Simulation summary

Formula & Space group & Functional & Computed band gap [eV] & observed \\
\hline
CsKSiAs$_{2}$ & C2/m, no. 12 & HSE06 hybrid DFT & 1.59 & - \\
Bi4Si3O12 & I-43d & DD-RSH-CAM with spin-orbit coupling & 5.99 & optical gap = 4.35 eV (single crystal, transmission cut-off wavelength) \\
Sr$_{3}$B$_{2}$N$_{4}$ & Cmmm, no. 65 & evGW0 & 3.95 & - \\
intermetallic Zr$_{4}$W$_{3}$Mo$_{3}$Re$_{2}$ & P$\bar{6}$m2, no. 187 & r2SCAN meta-GGA & 0.00 & - \\
Sb(SeO3)F3 & C2/m & vdW-DF-cx & 2.74 & - \\
inverse spinel NiGa$_{2}$O$_{4}$ & P4$_{1}$22, no. 91 & r²SCANh & 3.32 & NiGa2O4 (alloy, Fd-3m): band gap = 3.8 eV (film, spectroscopic ellipsometry) \\
Hf4PtC3 & P63/mmc & r2SCAN meta-GGA & 0.00 & - \\
hafnium zirconium oxide HfZr$_{2}$O$_{6}$ & P4$_{2}$/nmc, no. 137 & r2SCAN meta-GGA & 4.74 & - \\
strontium vanadium oxide Sr$_{10}$V$_{6}$O$_{25}$ & P$\bar{6}$, no. 174 & an optimally tuned hybrid with spin-orbit coupling & 4.66 & - \\
lithium indium nitride LiIn$_{2}$N$_{2}$ & P6$_{3}$/mmc, no. 194 & HSE06 hybrid DFT & 0.62 & - \\
intermetallic IrGa & C2/m, no. 12 & r2SCAN meta-GGA & 0.00 & - \\
Mg3CrN4 & I-42m & HSE06 hybrid DFT & 2.63 & - \\